First-principles data

Task: estimate the DFT-PBEsol result for ZrMoN2 (P-3m1) (-1% uniaxial strain along [0001]).
Answer: DOS within ~0.2 eV of E$_F$ 0.326 states/eV per atom, E$_{strained}$ − E$_{unstrained}$ 2.213 meV/atom and uniaxial tensile stress (negative in compression) -6.168 GPa

Q: What does DFT-PBEsol give for GeSi2C2Sn (Imm2) (-0.75% biaxial strain in the (010) plane)?
A: The DOS within ~0.2 eV of E$_F$ is 0.245 states/eV per atom, the E$_{strained}$ − E$_{unstrained}$ is 1.440 meV/atom and the mean biaxial stress (tension positive) is -2.071 GPa.

Task: estimate the WC result for tetragonal zirconium trialuminide.
Answer: DOS within ~0.2 eV of E$_F$ 0.266 states/eV per atom

Task: estimate the LAK result for trigonal Sn$_2$Ge$_3$C$_3$ (No. 156).
Answer: DOS within ~0.2 eV of E$_F$ 0.071 states/eV per atom

Q: What does DFT (LDA) give for tetragonal In$_3$Te$_2$S (No. 139) (under an applied pressure of 1.5 GPa)?
A: The DOS within ~0.2 eV of E$_F$ is 0.432 states/eV per atom.

Task: estimate the DFT-PBEsol result for Si4C (Cm) (remark: doubtful: it relaxed to a cell whose proportions differ from the given one's by over 8%).
Answer: DOS within ~0.2 eV of E$_F$ 0.146 states/eV per atom

Q: What does DFT-PBEsol give for hcp cobalt (No. 194)?
A: The DOS within ~0.2 eV of E$_F$ is 0.883 states/eV per atom, the spin polarisation near the Fermi level is -63.94 % and the maximum local spin moment is 1.657 Bohr magnetons.
Measurements on it find an ordered moment of 1.71 μB (powder, for Co).

Task: estimate the DFT-PBE result for tetragonal KSnO$_3$ (No. 99).
Answer: DOS within ~0.2 eV of E$_F$ 0.985 states/eV per atom